Calculated properties

PBEsol gives tetragonal CoNi2Ga3 (P4/mmm) (at 6 GPa) a calculated band gap of 0.0 eV.

r2SCAN+SOC gives tetragonal Pt3Cu (P4/mmm) a calculated band gap of 0.0 eV.

PBEsol gives orthorhombic perovskite yttrium indium oxide (+1.5% biaxial strain in the (001) plane) (remark: without LO-TO splitting) a highest zone-center phonon of 601 cm-1. When unstrained YInO3 (P63cm) is measured, the highest zone-centre phonon is 611 cm⁻¹ (powder, 295 K, Raman).

r2SCAN+D3(BJ)-ATM gives tetragonal HfTa2Nb3C6 (P4/mmm) a formation energy of -0.8 eV/atom.